silver gallium telluride (P-4m2) by r²SCAN+rVV10 -> volume 30.2 Å³/atom; vs experiment: AgGaTe2 (I-42d): volume 29.51 Å³/atom (diffraction)
Sn3NaP3 (Pmc2_1) by HSE06 -> calculated least direct gap 1.92 eV
spinel nickel germanate by r²SCAN+U (on a learned potential's structures, which DFT didn't relax again where its forces were small, with any size correction from that potential's own relaxations) (remark: here with no correction for the supercell's size) -> migration barrier for O by vacancies in all three directions 1.32 eV
Pr2GeS (P4/mmm) by r2SCAN -> volume 26.8 Å³/atom
Ga5AgSe4S4 (P-4) by r2SCAN -> formation energy -0.69 eV/atom
InHgY (P-62m), (11-21) surface plane by r2SCAN (remark: on the HgIn side of (11−21), C next to Y, H to In and Y) -> barrier to splitting gaseous CH4 in r2SCAN 0.95 eV, barrier to splitting adsorbed CH4 in r2SCAN 1.23 eV, transition-state energy for splitting CH4 in r2SCAN 0.95 eV, energy of CH4's fragments side by side in r2SCAN 0.26 eV
B2 YRh (Pm-3m), dilute Sb solute by r2SCAN -> heat of solution of Sb on Rh's site -0.81 eV, heat of solution of Sb on Rh's site at saturation 1.67 eV, change of volume by one atom of Sb on Rh's site 13.5 Å³, binding energy of Sb on Rh's site with a vacancy 0.28 eV
GeSiTe3 (P-1) by r²SCAN+rVV10 -> bulk modulus 14 GPa
Cr3Nb3N (Fd-3m) by r²SCAN+rVV10 -> calculated band gap 0.00 eV
Ta5Ba2O9 (P4/mmm) by r2SCAN -> bulk modulus 208 GPa
Sc4S3 (Cmmm) by r2SCAN -> elongation of the equilibrium shape 1.08, flatness of the equilibrium shape 1.01, share of the equilibrium shape on its main form of face 68 %, mean surface energy of the equilibrium shape 0.74 J/m², formation energy of a 5 nm particle -1.678 eV per atom, sphericity of the equilibrium shape 0.81
cubic uranium nitride, neutral missing N atom (v_N) by PBEsol -> change of the net moment by a vacancy 1.82 μB
MnFeAl4 (Cmmm), (100) surface by r2SCAN -> surface energy 1.16 J/m2
Nb2CuCS2 (P3m1) by r2SCAN -> formation energy -0.85 eV/atom
Hf3V2Ga6 (Pmmn), (001) surface by r2SCAN -> surface energy 1.80 J/m2
Sc5As4Se (Immm) by r²SCAN+rVV10 -> bulk modulus 94 GPa
Fe5Si (P-3m1), (0001) surface plane by r2SCAN -> surface energy 2.47 J/m2
YCrO3 (Pnma) by r²SCAN+U -> formation energy -3.23 eV/atom
Ti3P-type Ta3Si, (110) surface plane, slab: large by RPBE -> adsorption energy of OH by RPBE -1.57 eV
Zr3Hf6N (Cmc2_1), (331) surface plane by r²SCAN+rVV10 -> surface energy 2.20 J/m2
Zn6Pr2Si3 (P-62m) by r2SCAN -> bulk modulus 90 GPa
tetragonal zirconia, start: r²SCAN by G0W0@r²SCAN -> least direct gap by G0W0 from r2SCAN 6.15 eV, excess of the least direct gap over the band gap by G0W0 from r2SCAN 0.09 eV; vs experiment: ZrO2 (tetragonal, P42/nmc): smallest direct gap 5.87 eV (film, nanostructure, 5 nm layers in Al2O3 nanolaminate, Al2O3 absorption subtracted, optical transmission and reflection)
defect chalcopyrite cadmium gallium telluride by DD-r²SCANH with spin-orbit coupling -> excess of the least direct gap over the band gap by DD-r2SCANH 0.00 eV
Sn6InSe8 (R-3) by r²SCAN+rVV10 -> net magnetic moment 0.00 μB/atom